When the (110) surface of Nb8Au (I4/mmm) (6.8 Å film) is calculated with DFT-HSE06, the WF is 4.5 eV.

When B$_{2}$Mn (P6/mmm) is calculated with DFT-r2SCAN, the DOS near E$_{F}$ (about ±0.4 eV) is 0.145 states/eV per atom and the highest spin moment of any atom is 3.055 μB. Experiment gives it an ordered moment of 2.6 μB (powder, for Mn, neutron diffraction).

When Y6GeTe3Se2 (C2/m) is calculated with WC (remark: doubtful: it includes the strain energy of another functional's geometry), the ΔH$_{f}$ is -1.6 eV atom⁻¹.

We ran DFT-r2SCAN on Al$_{3}$Ga$_{3}$N$_{5}$P (Cm) and found that its unit cell dimension a is 12.13 Å, its lattice parameter b is 3.257 Å and its c-axis lattice parameter is 7.713 Å.

When a neutral In vacancy in InNiSb (F-43m) (24-atom cell, from the pure elements) is calculated with DFT-r2SCAN, the defect formation enthalpy ΔH$_{f}$ is 0.7 eV.

We ran DFT-r2SCAN on an Au$_{\mathrm{Pb}}$ center in Hf$_{2}$O$_{6}$PbSr (Amm2) (sublattice concentration 1/4) (remark: doubtful) and found that its theoretical largest E$_{g}$ near the Fermi energy is 2.195 eV.

We ran PET-OMat-S (machine-learned potential) on RhPt2Zn (I4/mmm) and found that its single-crystal elastic constant C44 is 83.85 GPa, its ν (Hill average) is 0.358, its polycrystalline longitudinal elastic wave velocity v$_{l}$ is 4.251 km s⁻¹, its polycrystalline transverse sound velocity is 1.996 km s⁻¹ and its Θ$_{D}$ (elastic) is 272.4 K.

When a Ge$_{\mathrm{Se}}$ center (4-fold site) in Bi$_{2}$O$_{10}$Se$_{3}$ (C2/c) (sublattice concentration 1/6) is calculated with DFT-r2SCAN, the M$_{tot}$ per cell is 2 μB and the highest spin moment of any atom is 0.276 μB.